According to DFT-PBEsol, a neutral missing cesium atom in tetragonal KCsH2F4 in #97 (+1.6% biaxial (001) strain, 32-atom supercell, elemental reference states) has an energy of formation of 6.3 eV.
At the PET-OMAD-S (machine-learned potential) level, a (0 1 0)-oriented orthorhombic HfSr2O4 surface in #55 (d_slab = 10.3 Å) shows a γ_surf of 1.2 J m-2.
At the PBE+D3(BJ) level, arsenic substituting for selenium (site 5 of 6) in monoclinic ordered Sb2S1.5Se1.5 in #6 (1/12 substitution) shows a calculated largest gap near EF of 0.799 eV and a calculated energy gap between occupied and unoccupied states of 0.000 eV. Measurements on Sb2S1.5Se1.5 (alloy, Pnma) find a band gap of 1.33 eV (nanostructure, optical absorption).
According to DFT (LDA), arsenic substituting for sulfur in hexagonal GaTlSSe in #187 (1/8 substitution) (remark: doubtful: it includes the strain energy of another functional's geometry) has a substitution energy of 1.3 eV.
At the DFT-PBEsol level, a neutral missing cobalt atom in rhombohedral PdCo in #166 (Co-rich environment, 32 atoms per supercell) shows an energy of formation of 1.3 eV.
According to HSE06@PBE, a film, in (0001) orientation, of Si3N4 (thickness ≈ 7 Å) has an electron affinity of 3.3 eV.
At the EAM (force field) level, FeCoNi2 in Pmmm shows a B0 of 162 GPa.
According to DFT (LDA), a (1 1 0)-oriented InSb-I surface (d_slab = 9.2 Å) has an electron affinity of 3.9 eV. In experiments on it, the electron affinity is 4.59 eV (single crystal, (110) face, photoelectric threshold minus gap).
At the DFT (LDA) level, a (1 0 0)-oriented β-Sn surface in #141 (d_slab = 14.6 Å) shows a density of electronic states g(E) within roughly 0.2 eV on either side of the Fermi level of 0.579 states/eV per atom.
At the rVV10 level, a two-dimensional structure of orthorhombic PdS2 (1 layer thick) shows an E_vac − E_VBM of 5.7 eV.
At the r2SCAN+rVV10 level, chlorine substituting for selenium in tetragonal Pb3S2Se in #139 (1/5 substitution) shows a substitution energy of -0.2 eV.
At the DFT-r2SCAN level, vanadium substituting for hafnium in tetragonal ZrHfBa2O6 in #123 (1/4 substitution) shows a calculated largest gap near EF of 1.264 eV and a calculated energy gap between occupied and unoccupied states of 1.016 eV.
At the PW91 level, monoclinic CoFe3B4 in #6 shows a density of electronic states g(E) within roughly 0.4 eV on either side of the Fermi level of 0.736 states/eV per atom, a spin polarisation of the electronic states near the Fermi level of -57.42 % and a highest spin magnetic moment among all atomic sites of 1.281 Bohr magnetons.
At the DFT-r2SCAN level, a (1 0 1)-oriented tetragonal Pb2Rh surface in #140 (d_slab = 11.0 Å) shows a calculated electronic band gap of 0.0 eV. When bulk Pb2Rh (C16, I4/mcm) is measured, the band gap is 0 eV (a metal, no gap).
According to PBE+D3(BJ), SnCuO2 in P4mm has a density of electronic states g(E) within roughly 0.2 eV on either side of the Fermi level of 0.435 states/eV per atom and a Fermi-surface average of vF of 3.300 10⁵ m/s.
At the DFT-PBE level, rhombohedral AlInO3 in #161 (remark: doubtful) shows a mh* (harmonic average over directions) of 2.684 m_e.
According to HSE06@PBE, the (001) surface of HfGeO4 in I41/a (5.3 Å film) has a calculated electronic band gap of 5.0 eV.
According to DFT (LDA), 1T-HfS2 in P-3m1 has an electron band mass of 0.52 m_e.
At the PET-OMat-S (machine-learned potential) level, monoclinic Al4GaInB2P8 in #6 shows a longitudinal sound speed in the polycrystalline material of 7.152 km/s, an isotropic aggregate VS of 4.107 km/s and a Debye temperature ΘD from the average sound velocity of 510.2 K.
At the DFT-PBEsol level, the (001) surface of HfTiO4 in P2/c (7.6 Å film) shows an electron affinity of 3.7 eV.
According to vdW-DF, nitrogen substituting for oxygen (site 3 of 4) in monoclinic InScSi2O7 in #5 (doped with 7.14% nitrogen) has a cell spin magnetic moment of 1 Bohr magnetons and a highest spin magnetic moment among all atomic sites of 0.754 Bohr magnetons.
According to DFT-r2SCAN, neutral antisite selenium on the tellurium sublattice (site 1 of 2) in monoclinic Cd5S2SeTe2 in #8 (simulation box of 30 atoms) has an average displacement of first-nearest-neighbor atoms away from the defect site of -0.134 Å and a maximum displacement of a host atom from its unrelaxed position of 0.136 Å.
According to revTPSS, cubic ordered Mg0.75Cd0.25O in #221 has a calculated electronic band gap of 1.1 eV.
According to DFT-PBE, FeTeS in Pmn21 has a calculated lowest direct band-gap energy E_dir of 0.507 eV.
At the DFT-PBEsol level, monoclinic Al2Ga3As2Sb3 in #8 shows a unit-cell edge length a of 21.82 Å, a unit-cell edge length b of 4.211 Å, a lattice parameter c of 5.941 Å, a ρ_calc of 4.919 g cm⁻³, an average distance from each atom to its closest neighbor of 2.521 Å and a lattice angle β of the conventional cell of 105.8 deg.
According to r2SCAN+D3(BJ)-ATM, a two-dimensional structure of WSSe (remark: doubtful) has an E_vac − E_VBM of 5.3 eV.
According to DFT-PBE, rhombohedral Al3In2P2As3 in #160 has a minimum optical phonon frequency ω_min at the Γ point (imaginary modes negative) of 37.88 cm⁻¹.
At the HSE06@PBE level, a two-dimensional structure of trigonal HfO2 in #164 (1 layer thick) shows a calculated electronic band gap of 6.7 eV. Measurements on bulk HfO2 (P21/c) find a band gap of 5.9 eV.
According to LAK, tantalum substituting for titanium (site 1 of 2) in monoclinic ordered TiSi0.75Ge0.25 in #10 (doped with 25% tantalum) has a density of electronic states g(E) within roughly 0.4 eV on either side of the Fermi level of 0.507 states/eV per atom.
At the LAK level, orthorhombic Al5GaSb2As4 in #25 (remark: doubtful: it includes the strain energy of another functional's geometry) shows a formation energy from the elements of -0.4 eV/atom.
At the DFT-PBEsol level, Zn substituting for B in CaB2H8 in P42/m (25% Zn) (remark: doubtful) shows a cell spin magnetic moment of 0.200 Bohr magnetons and a highest spin magnetic moment among all atomic sites of 0.043 Bohr magnetons.
According to PBE+D3, rhombohedral Ag in #166 has a density of electronic states g(E) within roughly 0.2 eV on either side of the Fermi level of 0.274 states/eV per atom and a Fermi-surface average of vF of 12.99 10⁵ m/s.